First-principles data

[HSE] Mg3Cd3Pt4Au2 (space group I4/mmm): volume = 17.0 Å³ per atom
[SG4] BaScAgSe₃ (space group Cmcm): volume = 24.3 Å³ per atom
[Stillinger-Weber (force field)] Cd₂HgS₂Te (space group P3m1): shear modulus (Hill average) = 25.28 GPa, Young's modulus (Hill average) = 65.63 GPa, elastic constant C11 = 88.14 GPa, elastic constant C12 = 37.26 GPa, elastic constant C13 = 34.94 GPa, elastic constant C33 = 97.02 GPa
[TPSS] YMo₅ (space group P4/mmm): computed band gap = 0.00 eV
[PET-OMat-S (machine-learned potential)] Sr₂ZnN₂ (space group C2/m): volume = 19.5 Å³ per atom [observed: Sr2ZnN2 (I4/mmm): volume = 19.24 Å³/atom (diffraction)]
[HSEsol+SOC] ordered MgSb₁.₅As₀.₅ (space group C2): computed smallest direct gap = 1.208 eV
[LAK] Al2TeSSe (space group Cc) (remark: doubtful: it includes the strain energy of another functional's geometry): energy of formation = -0.87 eV per atom
[rVV10] Nb₂OSe₃ (space group P3m1): lowest optical phonon at the zone centre (negative if imaginary) = -493.6 cm⁻¹
[GGA-PBEsol] In₂AlGaSe₆ (space group P1), under an applied pressure of 4 GPa (remark: without LO-TO splitting): top optical phonon = 413 cm⁻¹
[rigid-ion Morse (force field)] BaSiO3 (space group R-3m), +2.4% biaxial strain in the (11-20) plane, other dimensions held: energy relative to the unstrained cell = 15.06 meV/atom, mean in-plane stress, positive in tension = 7.695 GPa
[MACE-MPA-0 (machine-learned potential)] LaAg₃AuIn (space group R3m): volume = 21.5 Å³ per atom
[PET-MAD-S 1.6 (machine-learned potential)] Y4Zr4Pb3Sb (space group I4mm): transverse speed of sound in a polycrystal = 2.192 km/s, elastic Debye temperature = 242.6 K